Simulation summary

DFT-LDA predicts that Al2TeSe4 in I4/m (remark: doubtful: the k-points may have missed a band edge, or a crossing of bands) has a computed energy band gap of 1.33 eV.
BLYP gives ScAlO₃ in Pmn2₁ a computed energy band gap of 3.49 eV.
r²SCAN gives Mg₂Zn₆S₅Se₃ in P3m1 (constrained to the Cd₂Zn₆S₅Se₃ lattice) a computed energy band gap of 2.12 eV.
DD-r2SCANH+SOC predicts that Cs2AgTaSe4 in Fddd has a computed energy band gap of 3.62 eV.
v2-sregTM gives antifluorite Li₂Te (biaxially strained by -1% in the (001) plane) a computed energy band gap of 2.61 eV.
HSE gives NaAgAl₂S₄ in I4̄ (biaxially strained by -2% in the (001) plane) a computed energy band gap of 3.66 eV.
r²SCAN predicts that ScInN₂ in R3m ((0001) biaxial strain, ε_∥ = -1.5%, ε_⊥ = 0) has a computed energy band gap of 1.69 eV.
r²SCAN predicts that In2Al5As4P3 in R3m (+1% biaxial strain in the (0001) plane, other dimensions held) has a computed energy band gap of 1.39 eV.
rVV10 gives Pb₃Cl₃IBr₂ in R3 a computed energy band gap of 2.30 eV.
GGA-PBEsol predicts that Ti₂SSeTe₂ in R3m (constrained to the Mo₂SSeTe₂ lattice) has a computed energy band gap of 0.00 eV.
rSCAN predicts that B8 BaO has a computed energy band gap of 2.79 eV. As measured, BaO (Fm-3m) has a band gap of 4.2 eV (single crystal).
MS-PBEl predicts that V₃Cu₂ in I4/mmm (external pressure of 4 GPa) has a computed energy band gap of 0.00 eV.
GGA-PBEsol gives Sr₂MnSnO₆ in I4/m (biaxially strained by +2.4% in the (001) plane) a computed energy band gap of 0.58 eV.
MS-PBEl gives CsKLa₂O₄ in P6̄m2 a computed energy band gap of 3.49 eV.
optB88-vdW gives Cu₂ZrS₃ in C2/m a computed energy band gap of 0.66 eV.
HSE predicts that Rb4KH5 in R-3m (-2% biaxial strain in the (0001) plane) has a computed energy band gap of 3.90 eV.
HSE gives MgZnGe in F4̄3m a computed energy band gap of 0.00 eV.
r²SCAN predicts that InGa₄P₃Sb₂ in R3m (constrained to the InGa₄As₃Sb₂ lattice) has a computed energy band gap of 0.00 eV.
GAM predicts that TiAl₅ in Cm has a computed energy band gap of 0.00 eV.
HSEsol predicts that BaSrCdAs₂ in Cmc2₁ has a computed energy band gap of 1.21 eV.
HSEsol gives LaSc₂Ga₂ in I4/mmm a computed energy band gap of 0.00 eV.
HISS predicts that Sr₂Ca₂Mg₂AsP₃ in Cm has a computed energy band gap of 2.07 eV.
PBEsol+SOC predicts that L21 ScPd₂In (constrained to the TiPd₂In lattice) has a computed energy band gap of 0.00 eV.
HSE gives PbHg7SSe7 in P3m1 a computed energy band gap of 0.27 eV.
HSE predicts that CuAl2-type FeGe₂ (external pressure of 6 GPa) has a computed energy band gap of 0.00 eV. In experiments on FeGe2 (I4/mcm) at ambient pressure, the band gap is 0 eV (metallic, no gap).
HSE12s gives ZrCo₃B in Pm3̄m (constrained to the ZrRh₃B lattice) a computed energy band gap of 0.00 eV.
HISS gives Ga2Al2AsP2Sb in Cmm2 a computed energy band gap of 1.45 eV.
GGA-PBEsol gives LaRhAu₂ in I4/mmm a computed energy band gap of 0.00 eV.
DD-r2SCANH gives Cs2CaClI3 in Immm a computed energy band gap of 6.66 eV.
HSE predicts that WTiC2 in R-3m has a computed energy band gap of 0.00 eV.
HSE gives GeSe in R3̄m a computed energy band gap of 0.24 eV. In experiments on GeSe (orthorhombic, Pnma), the band gap is 1.14 eV (single crystal).
HSE03+SOC predicts that WRuCu₂ in Ama2 has a computed energy band gap of 0.00 eV.